crystal & space group & system & theory & remark & result & experimental value \\
\hline
magnesium aluminum zirconium oxide (MgAl$_2$ZrO$_6$) & P4/mmm, #123 & - & HSE06@PBE & - & calculated VBM–CBM gap 3.84 eV & - \\
MnFeNi2 & C2/m & +2% uniaxial strain along [100] & MEAM (force field) & not the ground state & strain energy 2.966 meV atom⁻¹; longitudinal stress in uniaxial tension (+) or compression (−) 4.076 GPa & - \\
Ge$_2$Si & C2/m, #12 & under biaxial strain of +1% in the (001) plane, other dimensions fixed & GFN1-xTB (tight binding) & - & strain energy 2.450 meV atom⁻¹; direction-averaged in-plane stress σ$_{ip}$ (positive for tension) 1.621 GPa & - \\
niobium aluminum phosphide (Nb$_6$AlP) & Pm$\bar{3}$, #200 & - & MS2 & doubtful: it includes the strain energy of another functional's geometry & heat of formation -0.33 eV atom⁻¹ & - \\
NaInO$_2$ (sodium indate) & R$\bar{3}$m, #166 & (0001) in-plane biaxial strain of +2.4% & GW (G0W0@PBE) & - & calculated E$_g$ (direct) 3.081 eV & unstrained NaInO2 (rhombohedral delafossite, R-3m): band gap 3.9 eV (powder, diffuse reflectance spectroscopy) \\
L12 FeNi$_3$ & - & at 5 GPa & WC & - & electronic density of states near the Fermi level (within about 0.2 eV) 0.697 states/eV per atom; Fermi-surface average of v$_F$ 3.137 10⁵ m/s; spin polarization P close to the Fermi level -56.51 %; largest on-site spin moment 2.871 Bohr magnetons & FeNi3 (Pm-3m) at ambient pressure: ordered moment 2.97 μB (for Fe, neutron diffraction) \\
MoSb & P63/mmc & - & GGA-PBEsol & - & electronic density of states near the Fermi level (within about 0.2 eV) 0.609 states/eV per atom & - \\
titanium cobalt germanide (Ti$_4$Co$_7$Ge$_6$) & Im$\bar{3}$m, #229 & at 6 GPa & LDA & - & electronic density of states near the Fermi level (within about 0.4 eV) 0.644 states/eV per atom & - \\
Ge$_3$SO$_6$ & P2$_1$/m, #11 & - & LDA & - & mean atomic volume 12.5 A^3/atom & - \\
cesium silver aluminum chloride (Cs$_2$AgAlCl$_6$) & Fm$\bar{3}$m, #225 & - & r²SCAN & - & mean atomic volume 26.8 A^3/atom & - \\
GeSn$_2$N$_4$ & P2$_1$/m, #11 & - & r²SCAN & - & d$_{min}$(N–first shell) 1.830 Å; maximum distance from N to its first-shell neighbors 2.058 Å & - \\
BiSbSe$_4$ & P$\bar{6}$m2, #187 & - & GGA-PBEsol & - & heat of formation -0.02 eV atom⁻¹ & - \\
Na-Y-Ir-Ag compound NaYIr$_5$Ag$_5$ & Cmm2, #35 & at 3 GPa & GGA-PBEsol & - & unit-cell parameter a 5.279 Å; b 9.278 Å; c lattice constant 8.764 Å; crystallographic density D$_x$ 12.47 g/cm^3; avg. NN distance r$_{NN}$ 2.629 Å; d$_{min}$(Na–first shell) 2.768 Å & - \\
Sc2InAlN4 & R-3m & -2% uniaxial strain along [0001] & GGA-PBEsol & - & strain energy 5.318 meV atom⁻¹; longitudinal stress in uniaxial tension (+) or compression (−) -7.640 GPa & - \\
MoS$_2$ (molybdenum disulfide) & - & freestanding sheet, uniaxial strain of -0.8% in the sheet plane, transverse to the shortest primitive vector & LDA & - & strain energy 0.956 meV atom⁻¹; uniaxial stress (tension positive) -1.253 N/m & - \\
Fe5Co4Ni & R-3m & +2.25% biaxial strain in the (0001) plane & EAM (force field) & - & strain energy 13.04 meV atom⁻¹; direction-averaged in-plane stress σ$_{ip}$ (positive for tension) 7.842 GPa & - \\